We ran DFT-HSE06 on BiO2 [I41/amd] and found that its theoretical Eg^SOC is 0.00 eV. As measured, BiO2 (C2/c) has an optical gap of 2.0 eV (at an unstated temperature).